Ni3Pd (space group Pmmn), (100) surface, 8.4 Å film; PBE; work function φ 5.05 eV
PdNiSi$_{2}$ (space group Pmn2$_{1}$), (1 0 0) slab, d$_{slab}$ = 5.1 Å; r²SCAN; work function φ 4.56 eV
RuIr (space group Pmmn), (0 0 1) slab, d$_{slab}$ = 19.0 Å; rev-vdW-DF2; work function φ 5.08 eV
CoNiCu (space group I4mm), (1 1 0) slab, d$_{slab}$ = 5.3 Å; PBE; work function φ 4.67 eV
CoPdGeSi (space group P2$_{1}$), (0 0 1) slab, d$_{slab}$ = 4.7 Å; PBE; work function φ 4.62 eV
AuCuIn$_{8}$ (space group C222), (0 1 0) slab, d$_{slab}$ = 18.3 Å; PBE; work function φ 3.91 eV
CrCo2 (space group I4/mmm), (001) surface, 10.3 Å film; PBEsol (remark: doubtful); work function φ 4.59 eV
hexagonal close-packed Pb, (0001) slab, d$_{slab}$ = 11.7 Å; optB88-vdW; work function φ 3.78 eV [measured: Pb (Fm-3m): work function = 4.14 eV (photoelectric)]
CrVP$_{2}$ (space group Imm2), (0 1 0) slab, d$_{slab}$ = 9.4 Å; WC (remark: doubtful); work function φ 4.80 eV
rocksalt SnSe, (1 1 0) slab, d$_{slab}$ = 10.5 Å; SCAN (remark: doubtful); work function φ 4.21 eV [measured: SnSe (Pnma): work function = 3.9 eV]
TaGe$_{2}$, film with its surfaces parallel to the (0001) planes, ~9 Å thick, outermost Ge replaced by Si; r²SCAN; work function φ 4.48 eV
rutile VO2 (space group P42/mnm), (100) surface, 11.3 Å film; r²SCAN; work function φ 5.97 eV [measured: VO2 (P21/c): work function = 4.81 eV]
ReCoP (space group Pnma), (0 1 0) slab, d$_{slab}$ = 7.6 Å; vdW-DF-C09; work function φ 5.06 eV
GeSSe, neutral sulfur vacancy defect (VS) in a sheet, 36-atom supercell; PBE (remark: doubtful); work function φ 5.32 eV
HfZrN2 (space group P4/mmm), (110) surface, 4.5 Å film; PBEsol; work function φ 2.88 eV
PtNiGeSi (space group P4mm), (1 1 0) slab, d$_{slab}$ = 4.8 Å; LDA; work function φ 5.07 eV
BP, film with its surfaces parallel to the (10$\bar{1}$0) planes, ~8 Å thick, outermost B replaced by Ga; RPBE; work function φ 4.27 eV
HfWC, (11-20) film, about 8 Å thick, with Zr for the outermost Hf; rev-vdW-DF2; work function φ 3.59 eV
Sc$_{3}$CoC$_{4}$ (space group Immm), (1 0 0) slab, d$_{slab}$ = 6.8 Å; LDA; work function φ 3.67 eV
HfPdSi (space group Pnma), (0 0 1) slab, d$_{slab}$ = 3.8 Å; PBE; work function φ 3.55 eV
TiSnSe$_{3}$S, freestanding sheet; PBE; work function φ 5.80 eV
ordered Hf$_{0.5}$Zr$_{0.5}$Si, film with its surfaces parallel to the (010) planes, about 11 Å thick, orientation given in the ordered crystal's axes, with tantalum in place of the outermost zirconium; PBE; work function φ 4.41 eV
ZrTe$_{2}$, freestanding sheet; RPBE; work function φ 4.82 eV
NiAgCu$_{2}$ (space group P2$_{1}$/m), (0 1 0) slab, d$_{slab}$ = 4.0 Å; r2SCAN+rVV10; work function φ 4.42 eV
AgIn (space group P-6m2), (11-20) surface, 4.9 Å film; r²SCAN; work function φ 4.34 eV
Cd$_{3}$S$_{2}$Te (space group P$\bar{3}$m1), (11$\bar{2}$0) slab, d$_{slab}$ = 6.0 Å; r²SCAN; work function φ 5.01 eV
ζ-Fe2N-type W$_{2}$C, (0 0 1) slab, d$_{slab}$ = 7.8 Å; PBEsol; work function φ 4.05 eV [measured: W2C (phase not stated): work function = 3.8 eV]
BaCu (space group P6$_{3}$/mmc), (10$\bar{1}$0) slab, d$_{slab}$ = 11.7 Å; LDA; work function φ 1.83 eV [measured: BaCu (P63/mmc): work function = 2.5 eV]
NbC (space group F$\bar{4}$3m), (1 1 0) slab, d$_{slab}$ = 5.1 Å; PBE; work function φ 3.88 eV [measured: NbC (Fm-3m): work function = 4.02 eV (298 K)]
CaNi$_{2}$Si$_{2}$ (space group I4/mmm), (1 0 0) slab, d$_{slab}$ = 6.0 Å; PBE; work function φ 3.87 eV
Ir$_{2}$Se$_{3}$ (space group Pbcn), (0 1 0) slab, d$_{slab}$ = 12.6 Å; LDA; work function φ 5.30 eV
delta-TiH2 (space group Fm-3m), (111) surface, 23.0 Å film; PBE; work function φ 4.14 eV